crystal; space group; system; functional; remark; result; measured
quartz-type GeO₂; -; -; LDA; -; computed smallest direct gap 2.883 eV; band gap 6.6 eV (hexagonal, quartz type)
K2PtH4; I4/mmm; (100) surface, 14.2 Å film; PBEsol; -; surface energy σ 0.25 J/m²; -
WMoSi4; Cmmm; (100) surface, 11.2 Å film; PBEsol; doubtful: it includes the strain energy of another functional's geometry; surface energy σ 2.50 J/m²; -
CuPt-ordered In₀.₅Ga₀.₅Sb; -; (11-20) surface plane, film 6.7 angstroms in thickness; PBEsol; -; "average nearest-neighbor distance 2.692 angstrom; film thickness (nucleus to nucleus) 5.171 angstrom; minimum interatomic distance 2.633 angstrom"; -
2H delafossite AgAlO₂; -; -; PBEsol; -; average volume per atom 11.0 Å^3/atom; volume 11.09 Å³/atom (diffraction)
HfZrCO; R3m; (11-20) surface plane, film 6.5 angstroms in thickness; PBEsol; -; vacuum work function 3.36 eV; -
Pb₃CdS₄ (lead cadmium sulfide); R-3m; (11-20) surface plane, film 10.4 angstroms in thickness; PBE; -; "average nearest-neighbor distance 2.681 angstrom; film thickness (nucleus to nucleus) 8.632 angstrom; minimum interatomic distance 2.450 angstrom"; -
rutile SnO₂; -; (110) surface plane, film 13.5 angstroms in thickness; r²SCAN; -; "average nearest-neighbor distance 2.027 angstrom; film thickness (nucleus to nucleus) 12.94 angstrom; minimum interatomic distance 1.984 angstrom"; -